Calculated properties

Task: estimate the DFT (r2SCAN) result for Ti$_{2}$BeP in Pmn2$_{1}$.
Answer: elastic shear modulus 122 GPa and tensile modulus 292 GPa

Q: What does DFT (PBE) give for LiFeS$_{2}$ in I-42d?
A: The highest magnetic moment on any atom is 2.99 μ_B, the magnetisation μ$_{0M}$ is 0.00 T and the energy change from FM to the most stable non-FM ordering is -493 meV per magnetic atom.

Task: estimate the r²SCAN+rVV10 result for PtCd3Zn in P213.
Answer: calculated density 11.35 g/cm3, energy relative to competing phases -4 meV/atom, cohesive energy 2.64 eV/atom and DOS at E$_{F}$ 0.20 per eV per atom

Task: estimate the r²SCAN+rVV10 result for YCl$_{3}$ in C2/m.
Answer: calculated density 2.71 g/cm3, energy relative to competing phases 20 meV/atom and cohesive energy 4.75 eV/atom
In experiments on YCl3 (C2/m), the density is 2.67 g/cm³ and the cohesive energy is 4.64 eV per atom (heats of formation).

Task: estimate the DFT (r2SCAN) result for AgIrF$_{6}$ in R-3.
Answer: magnetic moment 0.25 μ_B/atom

Task: estimate the DFT (r2SCAN) result for BaYCuTe2S in Cmcm.
Answer: formation energy from the elements -1.63 eV/atom

Q: What does DFT (r2SCAN) give for TaWGeC in P6$_{3}$mc?
A: The magnetic moment is 0.00 μ_B/atom.

Task: estimate the DFT (r2SCAN) result for La$_{2}$C$_{3}$ in I-43d.
Answer: formation energy from the elements -0.30 eV/atom

Task: estimate the DFT (r2SCAN) result for Ti6Al2CO in P4/mbm.
Answer: cell volume per atom 14.1 A^3/atom

Task: estimate the r²SCANh result for Li$_{2}$LaRh in Fm-3m.
Answer: formation energy from the elements -0.12 eV/atom

Task: estimate the r²SCAN+U+rVV10 result for tetragonal scheelite BiVO4 in I41/a.
Answer: cell volume per atom 12.6 A^3/atom
As measured, BiVO4 (Pbcn) has a volume of 13.44 Å³/atom (diffraction).

Q: What does DFT (r2SCAN) give for MgGe(BO$_{3}$)$_{2}$ in P-31c?
A: The calculated density is 4.06 g/cm3, the energy relative to competing phases is 19 meV/atom and the cohesive energy is 5.96 eV/atom.